Calculated properties

ZnNi2WO6 in R3 | r2SCAN meta-GGA | ΔH_f: -1.7 eV/atom
Ti2Ta2CN3 in R-3m | r2SCAN meta-GGA | ΔH_f: -1.4 eV/atom
KBeSb in P4/nmm | HSE06 hybrid DFT | ΔH_f: -0.2 eV/atom
Mg2AuAl3 in Cmcm | r2SCAN meta-GGA | ΔH_f: -0.2 eV/atom
ThSb2N in I4/mmm | r2SCAN+rVV10 | ΔH_f: -1.0 eV/atom
BaMgAs2O7 in P-1 | r2SCAN meta-GGA | ΔH_f: -2.2 eV/atom
Ca2YN2 in P-3m1 | r2SCAN meta-GGA | ΔH_f: -1.3 eV/atom
Ti2SbTe in P-6m2 | DFT (PBEsol) | ΔH_f: -0.6 eV/atom
Zr2AlN in P63/mmc | r2SCAN meta-GGA | ΔH_f: -1.2 eV/atom
SnBrF in Pna2_1 | r2SCAN+rVV10 | ΔH_f: -1.6 eV/atom
Ba3Pt2Bi2I in R-3m | r2SCAN+rVV10 | ΔH_f: -1.2 eV/atom
KCuO in Cmcm | HSE06 hybrid DFT | ΔH_f: -1.0 eV/atom
Sc2ReOs3 in P63/mmc | DFT (PBEsol) | ΔH_f: -0.4 eV/atom
MgRh6P4 in P-6m2 | r2SCAN+rVV10 | ΔH_f: -0.8 eV/atom
NaHCl2 in C2/m | r2SCAN+rVV10 | ΔH_f: -1.4 eV/atom
RuOsAl2 in Fm-3m | r2SCAN meta-GGA | ΔH_f: -0.6 eV/atom
Ti(N3)Cl3 in P-1 | r2SCAN+D4 | ΔH_f: -0.9 eV/atom
delta-Pd2Al3 in P-3m1 | rev-vdW-DF2 | ΔH_f: -0.8 eV/atom
CaPd2Zn in I4/mmm | r2SCAN meta-GGA | ΔH_f: -0.6 eV/atom
Ca3NiN in Pm-3m | r2SCAN meta-GGA | ΔH_f: -0.4 eV/atom
AuTlPb in Fmmm | r2SCAN meta-GGA | ΔH_f: -0.1 eV/atom
Ca2MgGaN3 in Cm | r2SCAN meta-GGA | ΔH_f: -0.9 eV/atom
In4Sn in R3m | r2SCAN meta-GGA | ΔH_f: 0.0 eV/atom
KCuS2 in C2/c | r2SCAN meta-GGA | ΔH_f: -0.6 eV/atom
LaRuH3 in Pm-3m | r2SCAN meta-GGA | ΔH_f: -0.5 eV/atom
TlCuBe2Te4 in I-42m | r2SCAN meta-GGA | ΔH_f: -0.3 eV/atom
Au2Zn2Sn in I4/mmm | DFT (PBEsol) | ΔH_f: -0.2 eV/atom
BaGaO(BO3) in P3 | DFT (PBEsol) | ΔH_f: -2.5 eV/atom
SrRu2P2 in I4/mmm | r2SCAN meta-GGA | ΔH_f: -1.0 eV/atom
NaNbO3 in R3m | r2SCAN+rVV10 | ΔH_f: -2.8 eV/atom; vs measured: NaNbO3 (orthorhombic perovskite, Pbcm): formation enthalpy -1299 kJ/mol (powder, 298 K, oxide melt solution calorimetry with thermochemical cycle)
LiN3 in I-4m2 | r2SCAN meta-GGA | ΔH_f: -0.1 eV/atom; vs measured: LiN3 (C2/m): formation enthalpy 10.8 kJ/mol, or 0.028 eV/atom (298 K)
ZrReH6 in R3m | r2SCAN meta-GGA | ΔH_f: -0.1 eV/atom